DFT results

* PbZnS<sub>2</sub> in Pmn2<sub>1</sub>, at 1 GPa: r2SCAN+rVV10 calculated VBM–CBM gap 0.62 eV
* POFCl2 in P21/c, at 8 GPa: GW (G0W0 from HSE06) calculated VBM–CBM gap 9.24 eV
* Zn2STe in R3m: DFT (r2SCAN) calculated VBM–CBM gap 0.79 eV [experiment: ZnS0.5Te0.5 (alloy): band gap = 2.36 eV]
* SiO<sub>2</sub> (silicon dioxide) in I-42d: DFT (PBEsol) calculated VBM–CBM gap 5.81 eV [experiment: SiO2 (phase not stated): band gap = 9.0 eV (indirect)]
* BeSnP2 in I-42d: hybrid DFT (HSE06) calculated VBM–CBM gap 1.66 eV
* SrBi<sub>2</sub>ZrO<sub>6</sub> in R3: r2SCAN+D3(BJ)-ATM calculated VBM–CBM gap 3.53 eV
* ZnCd<sub>3</sub>O<sub>4</sub> in Pmmm: DFT (LDA) calculated VBM–CBM gap 0.00 eV [experiment: ZnCd3O4 (alloy, Fm-3m): optical gap = 2.8 eV]
* RhPt<sub>2</sub>Sn in P4/mmm: r2SCAN+rVV10 calculated VBM–CBM gap 0.00 eV
* Hf<sub>2</sub>VMo<sub>2</sub> in R-3m, +2.4% uniaxial strain along [11-20]: hybrid DFT (HSE06) calculated VBM–CBM gap 0.00 eV
* La2Zr2O5Te2 in I4/mmm, at 9 GPa: CAM-B3LYP calculated VBM–CBM gap 4.10 eV
* LaY<sub>4</sub>Si<sub>2</sub>O<sub>12</sub> in C2/m: hybrid DFT (HSE06) calculated VBM–CBM gap 0.00 eV
* ScGaAl<sub>2</sub>N<sub>4</sub> in Pmm2, +3% biaxial strain in the (001) plane: hybrid DFT (HSE06) calculated VBM–CBM gap 3.78 eV
* Sr2AlNbO6 in Fm-3m, +0.8% uniaxial strain along [110]: hybrid DFT (HSE06) calculated VBM–CBM gap 4.48 eV
* Al<sub>3</sub>AsSb<sub>2</sub> in Pmm2, on the lattice of Ga3AsSb2: hybrid DFT (HSE06) calculated VBM–CBM gap 1.32 eV
* VOsSb in F-43m: DFT (r2SCAN) calculated VBM–CBM gap 0.41 eV
* TaVSn in Imma, on the lattice of TaVAl: DFT (r2SCAN) calculated VBM–CBM gap 0.00 eV
* Cd2InPN4 in Pmn21: DD-RSH-CAM calculated VBM–CBM gap 1.75 eV
* Mg4AgAl in I422: hybrid DFT (HSE06) calculated VBM–CBM gap 0.00 eV
* RuCu<sub>4</sub>Al<sub>5</sub> in P4/mmm: WC calculated VBM–CBM gap 0.00 eV
* Hf<sub>2</sub>SnS<sub>3</sub>Se<sub>3</sub> in R3: DD-PBE0+SOC calculated VBM–CBM gap 0.70 eV
* Ta3Nb3C4 in Amm2: hybrid DFT (HSE06) calculated VBM–CBM gap 0.00 eV
* AlAs2Ga2InSb2 in #6: hybrid DFT (HSE06) calculated VBM–CBM gap 0.66 eV
* MnFe<sub>2</sub>Ni<sub>3</sub> in P2/m: optB88-vdW calculated VBM–CBM gap 0.00 eV
* PbGeSi<sub>4</sub> in P3m1: hybrid DFT (HSE06) calculated VBM–CBM gap 0.00 eV